Simulation summary

MgHgCd2S4 (space group I-42m) | r2SCAN+rVV10 | phononic thermal conductivity κph parallel to the crystallographic a axis at 300 K from the BTE at the r2SCAN level 2.25 W m-1 K-1 | component of the lattice thermal conductivity tensor along b at 300 K (DFT-r2SCAN, BTE) 2.25 W m-1 K-1 | r2SCAN BTE lattice thermal conductivity along c at 300 K 1.68 W m-1 K-1 | phonon MFP at 50% of cumulative κL at 300 K from the Boltzmann transport equation with r2SCAN 38.6 nm | average lattice thermal conductivity κL at 300 K without isotope scattering (Boltzmann transport equation, r2SCAN) 2.09 W m-1 K-1 | τ_4ph⁻¹/τ_tot⁻¹ for heat-carrying modes (r2SCAN-BTE, T = 300 K) 33.5 %
BaTh₂S₅ (space group P2₁/c) | r2SCAN+rVV10 | bulk elastic modulus 71 GPa
rhombohedral Sb2Se3 (space group R-3m), (0001) surface | r2SCAN+D4 | ionization potential 5.42 eV; vs experimental value: Sb2Se3 (orthorhombic, Pbnm setting, Pnma): ionisation energy 5.13 eV ((100) face, XPS valence band edge and secondary electron cut-off)
LuIrSn (space group P-62m), gap: HSE06, wavelength: 193, period: 100, width: 30, height: 150 | r2SCAN, with independent particles | 193 nm refractive index (RI) of the film 1.55 | imaginary part of the film's refractive index at 193 nm 2.21